vdW-DF-C09 run on Hf2Zr2C3N (space group R-3m, no. 166), (0001) in-plane biaxial strain of +1%, no out-of-plane cell relaxation finished: calculated band-gap energy = 0.00 eV
DFT-PBE run on GaAl3O6 (space group R32), R32 order with 50% unlike pairs finished: calculated band-gap energy = 4.58 eV [expt.: GaAl3O6 (alloy, R-3c): band gap 7.88 eV (film, XPS energy-loss onset)]
DFT-PBEsol run on lithium vanadium niobium oxide (Li2VNbO6) (space group R3, no. 146) finished: calculated band-gap energy = 2.55 eV
AM05 run on ordered WS1.25Se0.75 (space group P3m1, no. 156), (0001)-plane biaxial strain: -1% finished: calculated band-gap energy = 0.49 eV
HSE06@PBE run on strontium zinc molybdenum oxide (Sr2ZnMoO6) (space group Fm-3m, no. 225), (110)-plane biaxial strain: -2% finished: calculated band-gap energy = 3.96 eV [expt.: unstrained Sr2ZnMoO6 (I4/m): band gap 2.7 eV (powder, diffuse reflectance)]
DFT-PBE run on Pt-Au compound Pt3Au (space group Pm-3m, no. 221) finished: calculated band-gap energy = 0.00 eV
revPBE run on ordered CuS0.5Se0.5 (space group P3m1, no. 156) finished: calculated band-gap energy = 0.00 eV
DFT-PBE run on HfTiGe2Si2 (space group F222, no. 22) finished: calculated band-gap energy = 0.00 eV
DFT-PBEsol run on MgGaB2C2 (space group Pmm2, no. 25), in the MgAlB2C2 lattice finished: calculated band-gap energy = 0.00 eV
PBE0@PBE run on Li2BaTa2O7 (space group I4/mmm) finished: calculated band-gap energy = 4.69 eV
PW91 run on lithium titanium tungsten oxide (Li2TiWO6) (space group R3, no. 146), under an applied pressure of 3 GPa finished: calculated band-gap energy = 3.55 eV
GW (G0W0 from PBE) run on ordered Sc0.5Al0.5N (space group P3m1, no. 156) finished: calculated band-gap energy = 4.46 eV
LDA+SOC run on hafnium tantalum carbide (HfTa2C3) (space group Immm, no. 71) finished: calculated band-gap energy = 0.00 eV
HSE06@PBE run on rubidium bromide (RbBr) (space group Pm-3m, no. 221), in the CsBr lattice finished: calculated band-gap energy = 4.73 eV [expt.: unstrained RbBr (rocksalt, Fm-3m): band gap 7.4 eV]
HSE06@PBE run on ordered Cd0.5Zn0.5S (space group P3m1, no. 156), (11-20)-plane biaxial strain: +1.5% finished: calculated band-gap energy = 2.23 eV
GW (G0W0 from PBE) run on MoSSe (space group P-6m2, no. 187), (0001)-plane biaxial strain: -2% finished: calculated band-gap energy = 1.21 eV [expt.: MoSSe (P3m1): optical gap 1.68 eV (film, 1 layer, photoluminescence)]
revTPSS run on Zr3WGe3Si5 (space group P2), +6.75% shear strain between [010] and [100] finished: calculated band-gap energy = 0.00 eV
DFT-r2SCAN run on GeSi3 (space group Cmcm) finished: calculated band-gap energy = 0.68 eV
GLLB-SC run on tin tungsten oxide (SnWO5) (space group Pm, no. 6), under an applied pressure of 12 GPa finished: calculated band-gap energy = 1.79 eV
AM05+SOC run on Au-Cu-Sn compound AuCuSn2 (space group P-3m1, no. 164), +2.4% [0001] uniaxial strain finished: calculated band-gap energy = 0.00 eV
DFT (LDA) run on tantalum niobium oxide (TaNbO5) (space group Immm, no. 71), under an applied pressure of 3 GPa finished: calculated band-gap energy = 1.75 eV
optB88-vdW run on In2SeS (space group R3m) finished: calculated band-gap energy = 0.26 eV
revPBE run on cubic ScPb2TaO6 (space group Fm-3m, no. 225) finished: calculated band-gap energy = 2.68 eV
DFT-PBEsol run on SiSe2 (space group C2, no. 5), (001)-plane biaxial strain: +2% finished: calculated band-gap energy = 1.27 eV [expt.: unstrained SiSe2 (phase not stated): band gap 2.4 eV]